Calculated properties

DFT (PBEsol) predicts that Fe5Pb in P4/mmm (without spin polarization) has a lattice constant a of 2.913 angstrom, a length of lattice vector c of 8.711 angstrom, a ρ_calc of 10.92 g/cm3 and a mean nearest-neighbour distance of 2.435 angstrom.
DFT (r2SCAN) predicts that Zr5BSn3 in P63/mcm ([1-100] axis strained by +1%, remaining dimensions unchanged) has a mean nearest-neighbour distance of 2.725 angstrom, a min. Sn–1NN distance of 2.973 angstrom and a longest Sn bond length in the first coordination shell of 3.731 angstrom.
DFT (r2SCAN) predicts that SrNiIrSn2 in P4/nmm has a V/N of 21.8 Å^3/atom.
hybrid DFT (HSE06) gives LuCu3P2 in P-3m1 a V/N of 14.8 Å^3/atom.
DFT (PBEsol) predicts that Ca2Fe2Pb2C in C2/m (-4.5% biaxial strain in the (001) plane, other dimensions held) has an electronic density of states near the Fermi level (within about 0.2 eV) of 0.562 states/eV per atom, an energy difference ΔE with respect to the unstrained lattice of 41.38 meV atom⁻¹ and an average in-plane stress (σ_xx + σ_yy)/2 (tensile > 0) of -8.027 GPa.
rVV10 predicts that SiH3BrClF in Pnma (remark: doubtful) has a conduction-band effective mass of 3.89 m₀.
DFT (r2SCAN) gives Ga4In3N7 in R3m a hole eff. mass (directional harmonic avg.) of 0.661 m₀.
DFT (r2SCAN) predicts that BaSrZr2As4O16 in C2/m has a lattice constant a of 17.39 angstrom, a cell length b of 5.611 angstrom, a length of lattice vector c of 8.538 angstrom, a ρ_calc of 4.287 g/cm3, a mean nearest-neighbour distance of 1.800 angstrom and a conventional unit cell angle β of 116.4 degrees.
PET-OMat-S (machine-learned potential) gives TiFeAs in P-62m a VRH shear modulus G of 59.04 GPa, a VRH Young's modulus of 153.8 GPa, a C11 of 186.8 GPa, a C12 of 55.42 GPa, a C13 of 137.2 GPa and a C33 of 238.5 GPa.
DFT (PBEsol) predicts that TaCo2 in Fd-3m (pressure: 3 GPa) has a lattice constant a of 6.619 angstrom, a ρ_calc of 13.69 g/cm3, a mean nearest-neighbour distance of 2.475 angstrom, a min. Ta–1NN distance of 2.744 angstrom, a longest Ta bond length in the first coordination shell of 2.866 angstrom and a change in cell volume of -1.073 %. Experiment gives TaCo2 (α, MgZn2 type, P63/mmc) at ambient pressure a density of 12.73 g/cm³ (X-ray density, X-ray diffraction). Experiment gives TaCo2 (Fd-3m) at ambient pressure a = 6.71 Å (diffraction).
WC gives Ta3NbMo2 in I4/mmm (I4/mmm order with 56% unlike pairs) a theoretical bandgap of 0.00 eV.
r²SCAN+D3(BJ) gives Ag3PO4 in P-43m a theoretical direct band gap of 1.519 eV.
DFT (LDA) gives Cs2KSbF6 in Fm-3m a theoretical direct band gap of 4.123 eV.
RPA@PBEsol predicts that TiCoCuAl in F-43m (remark: doubtful: it includes the strain energy of another functional's geometry) has an E_f of -0.38 eV per atom.
DFT (r2SCAN) gives In4Al2NAs5 in P3m1 (-3% biaxial strain in the (0001) plane) a V/N of 23.2 Å^3/atom.
rVV10 predicts that MoReS2Te2 in Cm has an E_f of -0.35 eV per atom.